Calculated properties

* Cu4TiTe4 [I-42m], P substituting for Te, 1 in 16: EV93 calculated largest gap near EF 0.937 eV, calculated energy separation between the highest filled and lowest empty states 0.000 eV
* PtSe [Fm3̄m]: r2SCAN meta-GGA a-axis length 5.250 Å, calculated density 12.58 g/cc, ⟨dNN⟩ 2.625 Å, avg. distance from Se to its 6 NNs 2.625 Å
* zircon-type LuVO₄ [I4₁/amd], H substituting for O, 1 of 24 replaced: r²SCAN+D3(BJ) net magnetic moment of the simulation cell (spin only) 1 μB, maximum site-projected spin moment 0.687 μB
* Tl₄Cr₂F₂ICl₅ [C2/m]: DFT (PBEsol) density of states N(E) averaged over approximately EF ± 0.4 eV 0.213 states/eV per atom, spin polarization ratio near the Fermi energy 81.02 %, highest phonon frequency at q = 0 for the cell used in the calculation 463.3 cm⁻¹, maximum site-projected spin moment 3.149 μB, formation energy referenced to the Immm phases of Tl₂CrFCl₃ and Tl₂CrFI₃ 23.29 meV per atom
* Sb₂SSe₂ [R3m], two-dimensional (2D) nanosheet, thickness 1 layer: HSE06+D3 calculated band gap 1.13 eV; vs experiment: Sb2SSe2 (alloy, Pnma): band gap 1.25 eV (nanostructure, optical absorption)
* TaPt₆Al [P4/mmm], Ge substituting for Al, 1 of 4 replaced: DFT (PBEsol) density of states N(E) averaged over approximately EF ± 0.4 eV 0.393 states/eV per atom
* Ag₂InSe₂S (010) surface [Cc], film thickness 6.2 Å: HSE06 hybrid DFT (remark: doubtful: it includes the strain energy of another functional's geometry) surface energy γ 0.39 J/m^2
* BaFe₂P₂O₈ [R3̄], Sb substituting for P, 1 of 8 replaced: PBEsol+DMFT largest screened d-shell local moment in the paramagnetic phase 3.855 μB, max. instantaneous d moment 3.875 μB